First-principles data

| crystal | symmetry | system | measured | method | remark | result |
|---|---|---|---|---|---|---|
| Pd5B (010) | P2_1/c | - | - | r²SCAN | - | γ_surf 1.6 J/m² |
| BiSnSe2Br | C2/m | (001) surface | - | r²SCAN+rVV10 | - | ionization energy 5.0 eV |
| Mg3Ni3MnO8 | C2/m | - | - | r²SCAN+U | - | formation energy per atom -2.1 eV per atom |
| TlCu4Se3 (101) | P4/mmm | - | - | r²SCAN | - | γ_surf 0.3 J/m² |
| Sc3Ni4Ge4 | Immm | - | - | r²SCAN | - | average vacancy-set energy 1.67 eV |
| In5Bi3 | I4/mcm | - | - | PBEsol | - | theoretical density 8.94 g/cc; decomposition energy ΔE_d (compound minus competing phases) 28 meV/atom; Fermi-level density of states 0.51 per eV per atom |
| Lu5Si3N (10-12) | P6_3/mcm | - | - | r²SCAN | - | electron work function 3.0 eV |
| La2GeS5 | P2_1/c | - | - | r²SCAN | - | shear elastic modulus 29 GPa; modulus of elasticity 74 GPa |
| SrLaMnNbO6 | Pc | (010) surface | - | r²SCAN | - | ionization energy 4.4 eV |
| Gd2Te5 | Cmcm | - | - | vdW-DF-cx | the magnetic order is undecided | magnetic moment per atom 0.0 μB/atom |
| La5In3 | I4/mcm | - | - | r²SCAN+rVV10 | - | formation energy per atom -0.5 eV per atom |
| Ta5Ru6Rh (011) | Immm | - | - | r²SCAN | - | γ_surf 2.8 J/m² |
| magnesium zirconium trioxide (01-15) | R3c | - | - | r²SCAN | - | γ_surf 1.8 J/m² |
| Tl3BSe3 | P2_1/m | - | volume 27.18 Å³/atom (diffraction) | r²SCANh | - | volume 29 Å^3/atom |
| monoclinic digallium trisulfide | - | - | - | r²SCAN+rVV10 | - | shear elastic modulus 28 GPa; modulus of elasticity 70 GPa |
| Pb5TeS4 (10-14) | R-3m | - | - | r²SCAN+rVV10 | - | γ_surf 0.4 J/m² |
| ScTi4N6 | C2/m | neutral N vacancy | - | r²SCAN | - | ΔM_tot per vacancy 0.00 μB |
| Ba2CaIrO6 | Fm-3m | - | - | r²SCAN | - | B_0 122 GPa |
| RbCuO2 | Cmcm | - | - | r²SCAN+U | - | theoretical density 3.87 g/cc; decomposition energy ΔE_d (compound minus competing phases) -32 meV/atom |
| strontium bismuth tantalum oxide | I4/mmm | - | volume 13.85 Å³/atom (diffraction) | r²SCAN | - | volume 13 Å^3/atom |
| Hg-1212 (Hg1212) | - | - | - | r²SCAN | - | maximum local magnetic moment 0.47 μB; saturation magnetic polarisation J_s 0.00 T; energy of the lowest non-ferromagnetic order relative to the ferromagnetic state -43 meV per magnetic atom |
| Fe5CoGa2 | Pbam | - | - | r²SCAN | - | magnetic moment per atom 1.8 μB/atom |
| Mg4CdTe5 | I-4 | - | - | a fit to the RPA's screening (on r²SCAN's bands) | - | screening parameter μ 1.10 Å⁻¹ |
| Tl2Ni3F8 | C2/m | - | - | r²SCAN+U | - | B_0 37 GPa |
| B2 RuGa | - | - | - | r²SCAN+rVV10 | - | shear elastic modulus 107 GPa; modulus of elasticity 280 GPa |
| hexaindium heptasulfide | P2_1/m | neutral indium vacancy | - | r²SCAN | - | ΔM_tot per vacancy 0.35 μB |
| zirconium trisulphide | P2_1/m | - | smallest direct gap 2.57 eV (ZrSe3 type, single crystal, E perpendicular to b, optical absorption) | HSE06 | - | computed minimum vertical gap between the valence and conduction bands 2.05 eV |
| FeCrO3 | R-3 | - | - | r²SCAN+U | - | shear elastic modulus 103 GPa; modulus of elasticity 267 GPa |
| AlB2-type hafnium diboride (0001) | - | slab: large | - | r²SCAN | - | r²SCAN adsorption energy of F -2.88 eV |
| BaMg2O3 (001) | Immm | - | - | r²SCAN+rVV10 | from the mean of two faces 0.9 eV apart; about 0.8 eV more on a face of like energy | semilocal electron affinity χ = E_vac − E_C 0.22 eV; semi-local DFT ionization potential (IP) 3.93 eV |
| C6H10O2N2·H2O | P-1 | - | - | r²SCAN+rVV10 | - | formation energy per atom -0.4 eV per atom |
| TiTcN2 | Pmmn | - | - | HSE06 | - | computed band-gap energy 0.0 eV |